Calculated properties

Crystal  Functional  Volume [Å3/atom]  expt.
cubic perovskite barium zirconate  BLYP  16  volume = 14.73 Å³/atom (diffraction)